Computed values

ordered Ge0.25Si0.75O2 (space group C2, monoclinic) / LDA / V/N 13.7 A^3/atom
bcc vanadium / CHGNet 0.3.0 (machine-learned potential) / V/N 13.5 A^3/atom; vs measured: volume = 13.72 Å³/atom (diffraction)
Sr2Zr2SSe5 (space group Amm2) / SevenNet-l3i5 (machine-learned potential) (remark: without LO-TO splitting) / ω_max(Γ) 345 1/cm
InS (indium monosulfide), 2D sheet, cell parameters taken from InSe / LDA (remark: without LO-TO splitting) / ω_max(Γ) 270 1/cm
Ti2CrN3 (space group Immm), +1.6% biaxial strain in the (001) plane, other dimensions held / PBEsol / density of states within about 0.2 eV of the Fermi energy 0.392 states/eV per atom / spin polarization ratio near the Fermi energy -16.28 % / largest atomic spin magnetic moment 2.057 μB / direction-averaged in-plane stress σip (positive for tension) 10.43 GPa
B20 cobalt monosilicide, -3% (001) biaxial strain, out-of-plane dimension fixed / PW91 / elastic strain energy 35.58 meV per atom / direction-averaged in-plane stress σip (positive for tension) -18.32 GPa
AlBNSb (space group Pmm2, orthorhombic) / PBE+D3(BJ) / mass per unit volume 4.616 g/cc / average nearest-neighbour interatomic distance 1.768 Å / unit-cell edge length a 2.839 Å / cell parameter along the b axis 5.444 Å / c lattice constant 8.078 Å / average first-shell bond length around the Sb site 2.328 Å
MgZr2N3Br (space group P4/mmm, tetragonal), cell parameters taken from MgZr2N3I / PBEsol / density of states within about 0.2 eV of the Fermi energy 0.258 states/eV per atom / Hill shear modulus 49.32 GPa / E_Hill 120.6 GPa / C11 297.6 GPa / C12 102.7 GPa / C13 24.73 GPa
LaC6 (space group P6_3/mmc, hexagonal) / PBEsol / calculated bandgap energy 0.00 eV
MgCoO2 (space group R-3m, rhombohedral), pressure: 4 GPa / vdW-DF2 / density of states at the Fermi level 0.698 states/eV per atom / avg. Fermi velocity vF 1.245 10⁵ m/s / spin polarization ratio near the Fermi energy -100 % / largest atomic spin magnetic moment 2.564 μB
Ga3NSb2 (space group P3m1, trigonal) / LDA / V/N 22.3 A^3/atom
Ga4P3As (space group P-4m2), -2.4% biaxial strain in the (001) plane / SevenNet-l3i5 (machine-learned potential) / elastic strain energy 8.133 meV per atom / direction-averaged in-plane stress σip (positive for tension) -2.569 GPa
InSbSe3 (space group R3m), at 4 GPa / LDA / V/N 22.6 A^3/atom
PbFeCO2 (space group P4/mmm, tetragonal) / PBE / net magnetization 0.32 μ_B/atom
MgSnO2 (space group Imma, orthorhombic) / HSE06@PBE / calculated min. direct gap 2.433 eV
ScInO3 (space group Cm) / optB88-vdW (remark: doubtful) / harmonic mean of the directional hole effective masses 2.620 m_e